Within GGA-PBEsol, NaLiAg2Sr2S4 (space group Cm) is found to have a hole mass (harmonic mean over directions) of 0.509 m_e, a shear modulus (Hill average) of 29.26 GPa, a Young's modulus (Hill average) of 74.31 GPa, a highest zone-centre vibration of the computed cell of 318.3 cm⁻¹, an energy of mixing from NaLi3Sr2S4 and NaAg3Sr2S4 in the Cm structure of -11.24 meV/atom and a Poisson's ratio (Hill average) of 0.270.

CsKH₂Br₄ (space group I422, tetragonal) was studied in OFR2, where its mean electron mass equals 0.37 m_e.

Within r²SCAN, RhPt₂Mg₃ (space group P4/mmm, tetragonal) is found to have a volume of 15.1 Å³/atom.

BSe (space group R3̄m, rhombohedral) was studied in rev-vdW-DF2 (remark: doubtful: the cell may not be fully relaxed), where its volume equals 16.3 Å³/atom.

Rh2CuGa (space group Fm-3m) was studied in mBEEF, where its density of states within about 0.2 eV of the Fermi level equals 0.816 states/eV per atom and its mean Fermi velocity equals 4.214 10⁵ m/s.

MgFeF₆ (space group R3̄, rhombohedral) was studied in r²SCAN+rVV10, where its density of states within about 0.2 eV of the Fermi level equals 0.637 states/eV per atom, its spin polarisation near the Fermi level equals 100 % and its largest spin moment on one atom equals 3.388 μB.

CeAu2Mg (space group Fm-3m) was studied in TASK, where its net moment equals 0.26 μB/atom.

WPd₂ (space group I4/mmm, tetragonal) was studied in LDA, where its density of states within about 0.2 eV of the Fermi level equals 0.709 states/eV per atom and its mean Fermi velocity equals 1.884 10⁵ m/s.

α-Si₃N₄ was studied in PET-OMAD-S (machine-learned potential), where its volume equals 10.5 Å³/atom. In experiments on it, the volume is 10.49 Å³/atom (diffraction).

Within r²SCAN, Ta₈In (space group I4/mmm, tetragonal) (on the lattice of Ta8Al) (remark: without LO-TO splitting) is found to have a top optical phonon of 193 cm-1.

Mn2FeRu (space group Pmm2) (at 4 GPa) was studied in r²SCAN (remark: without LO-TO splitting), where its top optical phonon equals 286 cm-1.

Within PET-OMat-S (machine-learned potential), Nb4Mo (space group P-1) is found to have a volume of 17.7 Å³/atom.

Ba6Sr2MgCa3 (space group Imm2) was studied in r²SCAN, where its volume equals 52.3 Å³/atom.

Cd₄S₃Se (space group Pmm2, orthorhombic) was studied in SOGGA (remark: doubtful), where its long-wavelength refractive index (mean over directions) equals 2.641. In experiments on CdSe0.25S0.75 (alloy, P63mc), the refractive index is 2.32 (film, transmission).

Within PBEsol+SOC, Mn₃Ga (space group Fm3̄m, cubic) is found to have a calculated band gap of 0.00 eV. Experimentally, Mn3Ga (tetragonal DO22, I4/mmm) has a band gap of 0 eV (a metal, no gap).

Within PBEsol0, Lu₃GaO₆ (space group Cmc2₁, orthorhombic) (at 12 GPa) is found to have a calculated band gap of 6.01 eV.

MgFeO₄ (space group Pnc2, orthorhombic) was studied in GGA-PBEsol, where its longitudinal speed of sound in a polycrystal equals 6.636 km/s, its transverse speed of sound in a polycrystal equals 3.242 km/s and its elastic Debye temperature equals 506.4 K.

Ga₃NPAs (space group P3m1, trigonal) (at 10 GPa) was studied in r²SCAN, where its volume equals 16.5 Å³/atom.

Within LDA, MoNi3 (space group P63/mmc) (remark: doubtful: it includes the strain energy of another functional's geometry) is found to have an energy of formation of -0.06 eV/atom.

Within r²SCAN+rVV10, Pd₄AuCu (space group P4/mmm, tetragonal) is found to have a volume of 14.6 Å³/atom.

NaAgSe (space group F4̄3m, cubic) was studied in PET-OMat-S (machine-learned potential), where its longitudinal speed of sound in a polycrystal equals 3.393 km/s, its transverse speed of sound in a polycrystal equals 1.747 km/s and its elastic Debye temperature equals 203.0 K.

Within revPBE0, InAl2N3 (space group Imm2) (+2.4% biaxial strain in the (001) plane) is found to have a calculated band gap of 3.68 eV.

MgVRu₂ (space group P4/mmm, tetragonal) was studied in GGA-PBEsol, where its bulk modulus equals 179 GPa.

Within GGA-PBEsol, Cr₂WNi₉ (space group P3̄m1, trigonal) is found to have a density of states within about 0.4 eV of the Fermi level of 0.967 states/eV per atom, a spin polarisation near the Fermi level of 58.64 %, a shear modulus (Hill average) of 111.0 GPa, a Young's modulus (Hill average) of 287.6 GPa, a highest zone-centre vibration of the computed cell of 291.3 cm⁻¹ and a largest spin moment on one atom of 2.477 μB.